DFT results

[PBEsol] Li4SiGeS6 in Cm, -1.5% biaxial strain in the (001) plane: V/N = 19.0 Å³/atom
[r2SCAN] brannerite-type ZnV2O6 in C2/m, +2% uniaxial strain along [001]: V/N = 11.2 Å³/atom [expt.: unstrained ZnV2O6 (C2): volume = 11.07 Å³/atom (diffraction)]
[r²SCAN+rVV10] trigonal CsNiRhCl6 in P-31m: V/N = 28.3 Å³/atom
[r²SCAN+rVV10] triclinic C3H3N7S3 in P-1, at 3 GPa: V/N = 11.6 Å³/atom
[HSE06] CdZnSnSe4 in I-4: V/N = 27.7 Å³/atom
[PBEsol] trigonal Hf9Cd3CN2 in P-3m1: V/N = 17.3 Å³/atom
[r2SCAN] Ti3Mo4 in I4/mmm: V/N = 15.8 Å³/atom
[r2SCAN] MoFeGa in I4mm (remark: doubtful): V/N = 13.0 Å³/atom
[PET-MAD-S 1.6 (machine-learned potential)] tetragonal TaW2Mo3 in I4/mmm: V/N = 16.2 Å³/atom
[MACE-MPA-0 (machine-learned potential)] tetragonal ordered Hf0.5Zr0.5PtPd2 in P4/mmm, (110) biaxial strain, ε = -0.8%: V/N = 16.2 Å³/atom
[PET-OMat-S+D3(BJ) (machine-learned potential)] MgZnHg4Te6 in Cm: V/N = 33.5 Å³/atom
[r2SCAN] tetragonal LaAgTiO4 in P4/nmm: V/N = 13.4 Å³/atom [expt.: volume = 13.31 Å³/atom (diffraction)]
[PBEsol] rhombohedral Zn2SbTi3O8 in R-3m, (10-10) biaxial strain, ε = -1%: V/N = 11.2 Å³/atom
[r2SCAN] monoclinic Mg2HfO4 in C2/m: V/N = 12.6 Å³/atom
[PET-OMat-S (machine-learned potential)] A15 niobium-tin in Pm-3n, (110) biaxial strain, ε = -3%: V/N = 18.4 Å³/atom [expt.: unstrained Nb3Sn (Pm-3n): volume = 18.49 Å³/atom (diffraction)]
[vdW-DF3-opt1] tetragonal AuCu2Li in I-4m2, (110) biaxial strain, ε = +1.6%: V/N = 13.3 Å³/atom